Calculated properties

Within MACE-MPA-0 (machine-learned potential), Fe7Co (space group No. 12) is found to have a bulk modulus K of 214 GPa.
Rb2Fe3Ge5O14 (space group No. 2) was studied in PBE+U, where its net magnetization equals 0.17 Bohr magnetons per atom.
Within DFT-PBE, Mo is found to have a N(E) within ~0.2 eV of EF of 0.631 states/eV per atom, a Fermi velocity averaged over the Fermi surface of 7.844 10⁵ m/s, a VRH shear modulus G of 117.3 GPa, a Young's modulus E in the Hill approximation of 306.0 GPa, a C11 of 459.7 GPa and a C12 of 160.1 GPa. Measurements on Mo (Im-3m) find a shear modulus of 122 GPa (bcc), a Young's modulus of 324 GPa (wire), a C11 of 464.8 GPa (bcc, 298 K) and a C12 of 176 GPa (single crystal, 293 K, ultrasonic).
Within rev-vdW-DF2, NbWMo2S8 (space group Pmm2) (+0.8% uniaxial strain along [100]) is found to have a N(E) within ~0.4 eV of EF of 0.298 states/eV per atom, an E_strained − E_unstrained of 0.627 meV/atom and a σ_uniaxial (tensile > 0) of 1.567 GPa.
cubic BaZrO3 (space group No. 221) (-1% biaxial strain parallel to (110)) was studied in PBE0, where its calculated VBM–CBM gap equals 5.43 eV. When unstrained BaZrO3 (perovskite, Pm-3m) is measured, the band gap is 5.0 eV (powder, optical spectroscopy).
Within DFT-PBEsol, K4ZnAsP (space group No. 160) (+1.5% strain applied along the [11-20] axis) is found to have an electron effective mass of 0.25 mₑ.
Within B3LYP, GeSi3O8 (space group No. 5) ([001] axis strained by -3%, remaining dimensions unchanged) is found to have a calculated VBM–CBM gap of 6.94 eV.
Within DFT-r2SCAN, Mn3PtAs (space group P-4m2) is found to have a N(E) within ~0.4 eV of EF of 0.415 states/eV per atom.
SiS2 (space group No. 5) was studied in MACE-MPA-0 (machine-learned potential), where its volume equals 26.8 Å³ per atom. Experimentally, SiS2 (I-42d) has a volume of 21.34 Å³/atom (diffraction).
W2TeO9 (space group No. 65) was studied in PET-OMat-S (machine-learned potential) (remark: without LO-TO splitting), where its highest phonon wavenumber at q = 0 (without LO–TO splitting) equals 944 cm^-1.
YAl2P (space group No. 180) was studied in DFT-PBE, where its volume equals 20.8 Å³ per atom.
Within DFT-PBE, W3Al (space group No. 223) is found to have a calculated VBM–CBM gap of 0.00 eV.